tetragonal TiZrLaKO6 (space group I-4) | AM05 | volume: 12.7 Å³/atom
HfTiGe2Si2 (space group F222) | PET-OMat-S (machine-learned potential) | volume: 16.2 Å³/atom
Cd4TeSe3 (space group P-43m) | LDA | volume: 28.7 Å³/atom
Mg2SnZnO4 (space group Cmmm) | WC | volume: 11.5 Å³/atom
tetragonal Pb2Cs2BrCl5 (space group I4/mmm) | PBEsol | volume: 36.1 Å³/atom
cubic indium nitride | PET-OMAD-S (machine-learned potential) | volume: 15.5 Å³/atom; vs expt.: InN (P63mc): volume 15.39 Å³/atom (diffraction)
rhombohedral KTaO3 (potassium tantalate) (space group R3m) | MACE-MPA-0 (machine-learned potential) | volume: 13.1 Å³/atom; vs expt.: KTaO3 (Pm-3m): volume 12.69 Å³/atom (298 K, diffraction)
tetragonal SnRbCsBr4Cl2 (space group I-4m2) | PBE | volume: 36.5 Å³/atom
hexagonal TiCsBr3 (space group P63/mmc) | PBE | volume: 33.2 Å³/atom; vs expt.: volume 32.27 Å³/atom (diffraction)
rhombohedral NaYS2 (sodium yttrium sulfide) (space group R-3m) | PBEsol | volume: 22.1 Å³/atom; vs expt.: volume 22.49 Å³/atom (302 K, diffraction)
hexagonal SiC (silicon carbide) (space group P-6m2) | r2SCAN | volume: 10.9 Å³/atom; vs expt.: SiC (R3m): volume 10.36 Å³/atom (diffraction)
Zr5CN4 (space group C2/m) | PET-OMAD-S (machine-learned potential) | volume: 12.0 Å³/atom
monoclinic Sn4LiNaAs4 (space group P2/m) | PET-MAD-S 1.6 (machine-learned potential) | volume: 24.7 Å³/atom
NiO8ICl (space group R3) | rVV10 | volume: 14.2 Å³/atom
orthorhombic V2NbWO8 (space group Pmmm) | MACE-MPA-0 (machine-learned potential) (remark: doubtful: it relaxed to a cell whose proportions differ from the given one's by over 8%) | volume: 11.6 Å³/atom
tetragonal RhSrBaO4 (space group I4mm) | MACE-MPA-0 (machine-learned potential) | volume: 15.1 Å³/atom
rutile tin dioxide | PBEsol | volume: 12.2 Å³/atom; vs expt.: volume 11.91 Å³/atom (diffraction)
rhombohedral Cu5Ni2 (space group R-3m) | PET-OMat-S (machine-learned potential) | volume: 11.4 Å³/atom
h-scandium nitride (space group P63/mmc) | PET-OMAD-S (machine-learned potential) | volume: 13.1 Å³/atom; vs expt.: ScN (Fm-3m): volume 11.39 Å³/atom (diffraction)
monoclinic NbTiSiGe (space group Cm) | PET-OMat-S (machine-learned potential) | volume: 16.2 Å³/atom
monoclinic NbTaLi2O6 (space group C2) | PBE | volume: 12.5 Å³/atom
orthorhombic AlBN2 (space group Amm2) | LDA (remark: doubtful: it relaxed to a cell whose proportions differ from the given one's by over 8%) | volume: 10.0 Å³/atom
orthorhombic Al2In2P3As (space group Pmm2) | GFN1-xTB (tight binding) | volume: 23.7 Å³/atom
orthorhombic WTiO5 (space group Pmn21) | MACE-MPA-0 (machine-learned potential) | volume: 13.7 Å³/atom